Within r2SCAN, a neutral Cl vacancy (1-fold site) in a sheet of AgAuCl4 (36-atom cell) is found to have a theoretical widest gap near the Fermi level of 0.753 eV and a theoretical gap between filled and empty levels of 0.753 eV. Cd substituting for Tl in Na2TlInS4 [P2/m] (1 in 4) was studied in PBEsol, where its net spin moment of the cell equals 0.960 μB and its largest spin moment on one atom equals 0.086 μB. Na_{Ca} (11-fold site) in Ca2Pd3Sn2 [R3m] (with 12.5% sodium) was studied in r2SCAN, where its density of states within about 0.4 eV of the Fermi level equals 0.487 states/eV per atom. MgIn2As2 (10-10) [P6_3/mmc] (slab thickness = 10.5 Å) was studied in r2SCAN, where its mean distance to the nearest neighbour equals 2.699 Å, its distance between the film's outermost nuclei equals 10.82 Å and its shortest distance between two atoms equals 2.661 Å. Within HSE06, a neutral N vacancy (site 2 of 2) in Y3Zr2N4 [P-3m1] (36-atom cell, from the pure elements) (remark: doubtful: it includes the strain energy of another functional's geometry) is found to have a formation energy of 3.80 eV. The (100) surface of Pb2SnSSe2 [Imm2] (8.4 Å film) was studied in r2SCAN, where its surface energy equals 0.22 J/m². Zr5Sc3Pb8 [Cm] was studied in PBEsol, where its volume equals 24.1 Å³ per atom. Within SOGGA, U4SbPN4 [Cmmm] is found to have a theoretical band gap of 0.00 eV. Re_{Sr} (17-fold site) in beta-Sr2SiO4 (1-in-16 replacement) was studied in PBEsol, where its theoretical gap between filled and empty levels equals 0.666 eV. Within PBEsol+DMFT, Zn_{Ni} in LaNiO3 [Imma] (1-in-8 replacement) is found to have a largest lasting moment of a d shell in the paramagnet of 1.525 μB and a largest instantaneous moment of a d shell of 1.703 μB. Ca substituting for Eu in CsEuF3 [Pm-3m] (1 in 8) was studied in PBEsol, where its lattice constant a equals 4.714 Å, its mean distance from the doped site to its 6 nearest neighbours equals 2.278 Å and its change in volume per atom equals -1.833 %. Within PBEsol, Cu3Al (0001) [P6_3/mmc] (slab thickness = 8.4 Å) is found to have a theoretical band gap of 0.00 eV. Within OFR2, Rh2Al5 [P6_3/mmc] is found to have a density of states within about 0.4 eV of the Fermi level of 0.171 states/eV per atom. Within HLE16, Cd4HgS3Se2 [R3m] is found to have a mean electron effective mass of 0.21 electron masses. Within r2SCAN, Hf2PtNiSi2 [R3m] is found to have a hole mass (harmonic mean over directions) of 0.632 m_e, a shear modulus (Hill average) of 81.25 GPa, a Young's modulus (Hill average) of 209.9 GPa, an elastic constant C11 of 276.2 GPa, an elastic constant C12 of 117.6 GPa and an elastic constant C13 of 107.3 GPa. Mg6SiGe3 [Amm2] was studied in r2SCAN, where its formation energy equals -0.13 eV per atom. Within HSE06@PBE, KSbF6 (001) [Fm-3m] (slab thickness = 9.0 Å) is found to have a theoretical band gap of 7.89 eV. Fe2Co2Al7 (100) [C2/m] (slab thickness = 8.9 Å) was studied in HSE03, where its density of states within about 0.2 eV of the Fermi level equals 0.204 states/eV per atom and its largest spin moment on one atom equals 3.266 μB. ordered Hf0.5Ti0.5S2 (100) [P2_1] (slab thickness = 17.4 Å) was studied in SCAN+rVV10 (remark: doubtful: it includes the strain energy of another functional's geometry), where its surface energy equals 0.69 J/m². Within r2SCAN, the (110) surface of MgAgBi [F-43m] (16.4 Å film) is found to have a theoretical band gap of 0.00 eV. Within LDA, a neutral Sb vacancy (site 4 of 4) in In8PAs3Sb4 [Pm] (32-atom cell) (remark: doubtful) is found to have a net spin moment of the cell of 0.170 μB and a largest spin moment on one atom of 0.026 μB. Within r2SCAN, neutral V_{Ba} (next to 2 S, 3 Se and 1 Te) in Ba6SSe3Te2 [C2/m] (36-atom supercell, referenced to the pure elements) is found to have a formation energy of 7.09 eV. Sr2GaGeN [P2_1/m] was studied in PBEsol, where its bulk modulus equals 53 GPa. Within HSE06, Nb4InC2Se (11-20) [P-6m2] (slab thickness = 6.5 Å) is found to have a density of states within about 0.2 eV of the Fermi level of 0.493 states/eV per atom. A (110) thin film of Sr3Zn2Sn4 (thickness t ≈ 9 Å (ordered-cell indices)) was studied in HSE06, where its theoretical band gap equals 0.00 eV. Within r2SCAN, Ga4N3As [Cm] is found to have a density of states within about 0.4 eV of the Fermi level of 0.053 states/eV per atom. As measured, TaB (Cmcm) has a volume of 11.21 Å³/atom (diffraction). Within PET-OMat-S (machine-learned potential), CrB-type TaB is found to have a volume of 11.4 Å³ per atom. As substituting for Fe in hcp Fe [P63/mmc] (1 in 36) was studied in r2SCAN, where its density of states within about 0.4 eV of the Fermi level equals 0.924 states/eV per atom, its spin polarisation near the Fermi level equals -68.89 %, its net spin moment of the cell equals 96.77 μB and its largest spin moment on one atom equals 2.912 μB. In experiments on NpP (Fm-3m), the ordered moment is 1.8 μB (NaCl type, for Np, smaller of two moments in 3+3- structure). NpP [Fm-3m] was studied in LDA, where its density of states within about 0.4 eV of the Fermi level equals 3.053 states/eV per atom, its spin polarisation near the Fermi level equals 81.42 % and its largest spin moment on one atom equals 3.002 μB. Within r2SCAN, neutral V_{Co} in LaCoGeN [P4/nmm] (32-atom supercell, referenced to the pure elements) is found to have a formation energy of 1.38 eV. Rh3Co7 [Amm2] was studied in PBEsol, where its formation energy equals 0.05 eV per atom. In2AlGaP2As2 [P2] was studied in r²SCAN0, where its theoretical band gap equals 2.54 eV.